DFT results

Calculations on Li4SrBi2 [R-3m] with r2SCAN (remark: without LO-TO splitting) yield a highest Γ-point phonon frequency of 364 1/cm.
Calculations on monoclinic BiF5Ni [C2/c, monoclinic] with r²SCAN+U (remark: has imaginary modes; without LO-TO splitting) yield a highest Γ-point phonon frequency of 531 1/cm.
With r²SCAN+rVV10, we obtain for tetragonal AlCu2GaTe4 [I-42m, tetragonal] (remark: without LO-TO splitting) a highest Γ-point phonon frequency of 326 1/cm.
With r2SCAN, we obtain for BaNd2CoS5 [I4/mcm] (remark: without LO-TO splitting) a highest Γ-point phonon frequency of 386 1/cm.
Calculations on PrP3O9·3H2O [P-6] with r2SCAN (remark: has imaginary modes; without LO-TO splitting) yield a highest Γ-point phonon frequency of 3726 1/cm.
Calculations on cubic F6O6Sb4Zn3 [I-43m, cubic] with r2SCAN (remark: has imaginary modes; without LO-TO splitting) yield a highest Γ-point phonon frequency of 719 1/cm.
Calculations on LuYO3 [C2] with r2SCAN (remark: without LO-TO splitting) yield a highest Γ-point phonon frequency of 604 1/cm.
With r²SCAN+rVV10, we obtain for hexagonal Ba3PSb2 [P-62m, hexagonal] (remark: without LO-TO splitting) a highest Γ-point phonon frequency of 374 1/cm.
With r²SCAN+U+rVV10, we obtain for monoclinic Br5ClK2Mo [C2, monoclinic] (remark: has imaginary modes; without LO-TO splitting) a highest Γ-point phonon frequency of 318 1/cm.
With r²SCAN+U, we obtain for monoclinic AuFeO3 [C2/m, monoclinic] (remark: has imaginary modes; without LO-TO splitting) a highest Γ-point phonon frequency of 725 1/cm.
Calculations on RuAsP [Pmn21] with r2SCAN (remark: without LO-TO splitting) yield a highest Γ-point phonon frequency of 453 1/cm.
Calculations on orthorhombic ordered Mg0.5Zn0.5Se [Pmc2_1, orthorhombic] with r²SCAN+rVV10 (remark: without LO-TO splitting) yield a highest Γ-point phonon frequency of 299 1/cm.
Calculations on monoclinic CrFFeO4 [C2/c, monoclinic] with r²SCAN+U (remark: without LO-TO splitting) yield a highest Γ-point phonon frequency of 983 1/cm.
With r2SCAN, we obtain for orthorhombic Ge2O7Ta2 [Cmc2_1, orthorhombic] (remark: has imaginary modes; without LO-TO splitting) a highest Γ-point phonon frequency of 908 1/cm.
With r2SCAN, we obtain for trigonal C2PtRb2 [P-3m1, trigonal] (remark: without LO-TO splitting) a highest Γ-point phonon frequency of 1840 1/cm. As measured, it has a highest zone-centre phonon of 1833 cm⁻¹ (powder, Raman).
Calculations on cubic Ba3Br2Fe2O5 [I2_13, cubic] with r²SCAN+U (remark: has imaginary modes; without LO-TO splitting) yield a highest Γ-point phonon frequency of 756 1/cm.